formula & space group & system & method & remark & result & experiment \\
\hline
CsKCr$_2$F$_8$ & P4/nmm & - & PBE+U & - & ΔE$_f$ -3.10 eV atom⁻¹ & - \\
SiGe$_3$N$_4$O$_2$ & P1 & ε_[010] = -1.6%, uniaxial & PBE0@PBE & - & theoretical minimum direct band gap 5.446 eV & - \\
Heusler Ni2FeSi & Fm-3m & - & GGA-PBEsol & - & net spin moment 0.75 μB/atom & - \\
B3PAsSb & Imm2 & - & LDA & - & B$_0$ 140 GPa & - \\
Pb$_2$BiTaO$_6$ & Pmm2 & - & r2SCAN+rVV10 & - & atomic volume 16.5 A^3/atom & - \\
Zr2CO & Fd-3m & - & RPBE & doubtful: it includes the strain energy of another functional's geometry & ΔE vs. R$\bar{3}$m order -3.511 meV per atom & - \\
CsRbCl$_8$ & Pc & - & LDA & - & ΔE$_f$ -1.13 eV atom⁻¹ & - \\
h-BN & P63/mmc & +2.4% uniaxial strain along [1-100] & LDA & - & theoretical minimum direct band gap 3.334 eV & BN (hexagonal (h-BN), P63/mmc): smallest direct gap = 6.4 eV (film, 300 K, photocurrent spectroscopy) \\
B$_4$N$_3$Sb & Imm2 & - & PBE+D3 & doubtful: it includes the strain energy of another functional's geometry & ΔE$_f$ 0.15 eV atom⁻¹ & - \\
WMoO$_6$ & - & freestanding sheet, strained -1.5% along both in-plane axes & HSE03 & doubtful & electron affinity (EA) 7.26 eV & - \\
gallium phosphide (GaP) & R$\bar{3}$m & - & rSCAN & - & v$_L$ (polycrystal) 6.244 km s⁻¹; transverse sound velocity v$_t$ of the polycrystalline aggregate 3.713 km s⁻¹; Debye temperature from elastic constants 446.3 K & GaP (F-43m): longitudinal speed of sound = 6.33 km/s, transverse speed of sound = 3.75 km/s; GaP (zincblende, F-43m): Debye temperature = 450 K \\
MoSiC2 & P3m1 & +1.5% uniaxial strain along [0001] & PET-OMat-S (machine-learned potential) & without LO-TO splitting & highest phonon wavenumber at q = 0 (without LO–TO splitting) 792 1/cm & - \\